DFT results

At the DFT (LDA) level, Ta<sub>3</sub>MoC<sub>4</sub> (space group #47) shows a V/N of 11 Å3/atom.

At the MN15 level, Ga2Al2As3Sb (space group Cmm2) shows a V/N of 24 Å3/atom.

At the HISS+SOC level, TiTa<sub>2</sub>Cr (space group #123) shows a V/N of 16 Å3/atom.

According to mBEEF, Sn<sub>3</sub>As<sub>4</sub> (space group #215) has a V/N of 28 Å3/atom.

At the DFT-PBEsol level, LaAuGa<sub>6</sub> (space group #123) (-1% biaxial strain parallel to (100)) shows a V/N of 19 Å3/atom.

At the DFT-r2SCAN level, yttrium sulfide (space group #148) shows a V/N of 26 Å3/atom. In experiments on Y2S3 (P21/m), the volume is 23.57 Å³/atom (293 K, diffraction).

At the Hartree-Fock level, Ca<sub>2</sub>AlNbO<sub>6</sub> (space group #87) shows a V/N of 11 Å3/atom.

At the optB88-vdW level, MgTi<sub>2</sub>Mo (space group #123) shows a V/N of 18 Å3/atom.